First-principles data

Calculations on HfSnSi2O8 (space group P2) (+2% biaxial strain in the (010) plane, other dimensions held) with PET-OMAD-S (machine-learned potential) yield a strain energy of 10.58 meV/atom and an average in-plane stress (tensile positive) of 7.457 GPa.
Calculations on Si5Ge3 (space group P-43m) (uniaxial strain ∥ [110]: -0.75%) with Tersoff (force field) yield a mean atomic volume of 20.9 Å3/atom.
Calculations on aluminum antimonide (space group Cmcm) with PET-OMat-S (machine-learned potential) yield a mean atomic volume of 24.7 Å3/atom. When AlSb (F-43m) is measured, the volume is 28.86 Å³/atom (diffraction).
With MACE-MPA-0 (machine-learned potential), we obtain for Y4AlN5 (space group C2/m) a bulk modulus B0 of 163 GPa.
Calculations on Ba2SrPbO (space group P4/mmm) (+2.4% (001) biaxial strain) with HSE06 yield a theoretical Eg^dir of 0.190 eV.
Calculations on Pt4ZrSe10 (space group P-3m1) with LAK (remark: doubtful: it includes the strain energy of another functional's geometry) yield a formation energy per atom of -0.58 eV/atom.
With PBE+rVV10L, we obtain for IrVO3 (space group R3c) (remark: not the ground state; doubtful: it includes the strain energy of another functional's geometry) a formation energy per atom of -1.38 eV/atom.
With PET-OMAD-S+D3(BJ) (machine-learned potential), we obtain for Sn4S5Se3 (space group Cm) (uniaxial strain ∥ [010]: +1.5%) a mean atomic volume of 22.1 Å3/atom.
With r²SCAN, we obtain for MnCuZnAl (space group P4mm) a net spin moment of 0.73 μB per atom.
With PET-OMat-S (machine-learned potential), we obtain for TiAgPt2 (space group P4/mmm) a formation energy per atom of -0.46 eV/atom.
With RPBE, we obtain for fcc copper a density of electronic states g(E) within roughly 0.2 eV on either side of the Fermi level of 0.320 states/eV per atom and a mean Fermi velocity ⟨vF⟩ of 10.51 10⁵ m/s.
Calculations on VMn3O8 (space group Pmmm) with LDA yield a net spin moment of 0.27 μB per atom.